Calculated properties

At the HSEsol+SOC level, F6 Ge1 Sr1 (#148) shows a cell volume per atom of 17.3 Å³/atom.

According to HSE06 hybrid DFT, Au1 La1 O2 (#166) has a cell volume per atom of 19.3 Å³/atom.

At the GGA-PBEsol level, Nb1 Si6 Ta1 V1 (#3) shows a cell volume per atom of 13.8 Å³/atom.

At the GGA-PBEsol level, Bi1 In1 O6 Sb1 Sc1 (#146) (at 2 GPa) shows a cell volume per atom of 13.7 Å³/atom.

At the rVV10 level, C₆H₄ClNO₂ (#1) (at 3 GPa) shows a cell volume per atom of 9.5 Å³/atom. In the lab, C6H4ClNO2 (P1) at ambient pressure shows a volume of 11.08 Å³/atom (90 K, diffraction).

At the N12 level, C2 Ge3 Si3 (#25) (at 1.5 GPa) shows a cell volume per atom of 15.2 Å³/atom.

At the HSE06 hybrid DFT level, In1 Rh2 Ta2 (#139) shows a cell volume per atom of 16.8 Å³/atom.

At the r2SCAN meta-GGA level, MgNb2O6 (C2/m) shows a cell volume per atom of 12.4 Å³/atom. Experiment gives MgNb2O6 (Pbcn) a volume of 11.31 Å³/atom (diffraction).